DFT results

Crystal, Symmetry, Case, lab value, Theory, Result
RbNaCu2O4, Cmmm, -, -, r²SCAN+rVV10, shear modulus 26 GPa; E 66 GPa
HfTi₂Mo₂, I4/mmm, -, -, DFT (PBE), volume 17.3 Å^3/atom
LiFeF4, P-421m, -, -, PBE+U, magnetization M 0.00 μB/atom
K₃LuI₆, C2, -, -, r²SCAN+rVV10, volume 45.5 Å^3/atom
BaNiCuP4, I-4m2, -, -, DFT (r2SCAN), volume 18.1 Å^3/atom
Si₃CON₂, Pmc2₁, -, -, DFT (r2SCAN), ρ 3.08 g/cc; energy above the convex hull of competing phases 129 meV/atom; E_coh per atom 6.13 eV per atom
Sc3NiGa3Si2, P-62m, -, -, DFT (r2SCAN), ρ 5.23 g/cc; energy above the convex hull of competing phases 33 meV/atom; E_coh per atom 4.55 eV per atom; DOS(EF) 0.39 per eV per atom
K₂Si₄S₉, P1, compare: mixture, -, DFT (PBE), equilibrium volume V0 (GGA-PBE) 24.80 Å^3/atom; formation energy (DFT-PBE) -0.805 eV per atom
Tm₄SiN₃, P6₃/mmc, -, -, DFT (r2SCAN), ρ 9.87 g/cc; DOS(EF) 0.128 per eV per atom
Sr₂WO₄F₂, P1̄, -, -, hybrid DFT (HSE06), computed band gap 6.50 eV
Ba₃Ho₂O₆, Cmcm, -, -, hybrid DFT (HSE06), ρ 7.17 g/cc; energy above the convex hull of competing phases 99 meV/atom
MnSeO3, Pnma, -, -, r²SCAN+rVV10, ρ 4.99 g/cc; energy above the convex hull of competing phases 109 meV/atom; E_coh per atom 4.33 eV per atom
FeCoSi, P3̄m1, -, -, DFT (PBE), magnetization M 0.97 μB/atom
B2 TiCo, Pm-3m, -, "formation enthalpy -82.6 kJ/mol (298 K, direct synthesis calorimetry)", DFT (PBE), E_f -0.40 eV per atom
MoN (molybdenum mononitride), P6̄m2, -, MoN (P63mc): volume 10.01 Å³/atom (diffraction), DFT (r2SCAN), volume 10.1 Å^3/atom
Mn3Cr2I12, R-3, -, -, r²SCAN+U+rVV10, E_f -0.59 eV per atom
Li₂AgF₆, P4₂/mnm, "double counting: following, kelvin: 600", -, PBEsol+DMFT at 600 K, relative DMFT spectral weight of the magnetic ions at the poorer gap edge (taken as 0 for no gap or a gap set by a wide band) 0.0 %
LiSmSn₂, Cmcm, -, -, "the Hubbard-I limit (on PBEsol, with multiplets scaled to measurement)", unoccupied 4f level position (EF = 0) 0.49 eV; lanthanide valence in the Hubbard-I approximation 3
Fe₃GeTe₂ (iron germanium telluride), P6₃/mmc, -, "ordered moment 1.625 μB (for Fe, saturation moment per Fe at 0 K), saturation moment per atom 0.7391 μB (2 K, vibrating-sample magnetometry)", r²SCAN+rVV10, max. atomic moment 2.77 μB; μ_0M_s 0.69 T; magnitude of the spin polarisation P at the Fermi energy 36 %; energy of the lowest non-ferromagnetic order relative to the ferromagnetic state 6 meV per magnetic atom
SmNi4Ge, Cmmm, -, -, DFT (PBE), volume 14.4 Å^3/atom
Tl2Cd3Te4, Ibam, -, -, hybrid DFT (HSE06), computed band gap 1.06 eV
Cs₃PS₃, P2₁3, -, -, HSEsol, computed Eg^dir 3.30 eV; ρ 3.43 g/cc; energy above the convex hull of competing phases 32 meV/atom
RaAgF₆, P1̄, -, -, DFT (r2SCAN), ρ 6.11 g/cc; energy above the convex hull of competing phases -55 meV/atom; E_coh per atom 3.44 eV per atom
Fe₃SbAs₂O₁₂, I4₁md, -, -, r²SCAN+U, ρ 5.68 g/cc; energy above the convex hull of competing phases 47 meV/atom